| compound | symmetry | system | theory | theoretical band gap Eg [eV] | experiment |
|---|---|---|---|---|---|
| TiMo3C2P2 | P3m1, No. 156 | - | PBEsol | 0.00 | - |
| ScCoC2 | P4/nmm, No. 129 | - | PBEsol | 0.00 | - |
| BeAu2SnS4 | I-4, No. 82 | fixed BeAg2SnS4 cell | HSE06 | 0.93 | - |
| AgAlSe2 | P-4m2 | -0.75% biaxial strain in the (001) plane | WC | 0.69 | unstrained AgAlSe2 (chalcopyrite, I-42d): band gap = 2.55 eV |
| Zr2Ru | I4/mmm, No. 139 | - | vdW-DF-cx | 0.00 | - |
| MgMn3Se2Te2 | P3m1, No. 156 | at p = 8 GPa | HSE06 | 0.00 | - |
| GaAlN2 | P4/nmm, No. 129 | at p = 8 GPa | HSE06 | 3.64 | - |
| Hf2NbTe2 | I4/mmm, No. 139 | - | optB88-vdW | 0.00 | - |
| Na3AsSe4 | I-43m, No. 217 | - | HSE06 | 1.65 | - |
| 3R-molybdenum(IV) telluride | - | under biaxial strain of -1.5% in the (0001) plane | PBEsol+DMFT | 0.88 | unstrained MoTe2 (P63/mmc): band gap = 0.94 eV (room-temperature photoluminescence) |
| LiCdSeCl | R3m | on the lattice of LiMgSeCl | PBEsol | 1.55 | - |
| Ag2CdS4 | I4_1/a, No. 88 | - | PBE0 | 1.12 | - |